Calculated properties

Crystal & Space group & Case & Method & Remark & Result & experiment \\
\hline
TaLiO$_{3}$ & Cmcm, orthorhombic & substitutional F impurity at the O site (next to 2 Li and 1 Ta), 16.7% F doping & hybrid DFT (HSE06) & doubtful & net μ$_{spin}$ per cell 0.311 μ_B; largest local magnetic moment (spin contribution) 0.112 μ_B & - \\
(11$\bar{2}$0)-oriented AlBN$_{2}$ surface & P3m1, trigonal & thickness t = 10.0 Å & DFT (r2SCAN) & - & E$_{vac}$ − E$_{VBM}$ 5.16 eV & - \\
Au & - & (001) film, about 12 Å thick & LDA (VWN) & - & electronic density of states near the Fermi level (within about 0.2 eV) 0.295 states/eV per atom & - \\
Ti4Al2CN & P-3m1 & (10-10) surface, 7.8 Å film & DFT (PBE) & - & WF 3.65 eV & - \\
(1 0 0)-oriented VTiGe$_{2}$Si$_{2}$ surface & C2, monoclinic & thickness t = 4.2 Å & revPBE & - & WF 4.12 eV & - \\
Rh$_{2}$CuSe$_{4}$ & I4$_{1}$/amd, tetragonal & neutral missing Se atom, periodic cell with 28 atoms & DFT (PBEsol) & - & electronic density of states near the Fermi level (within about 0.4 eV) 0.427 states/eV per atom & - \\
HfSe2 & - & Pt substituting for Hf in a sheet, 1 in 12 & DFT (PBEsol) & - & electron affinity (EA) 4.98 eV & - \\
α-GeSe & Pnma & sheet, 2 layers & optB88-vdW & - & electron affinity (EA) 3.72 eV & GeSe (Pnma): electron affinity 4.27 eV (ionisation energy less the band gap) \\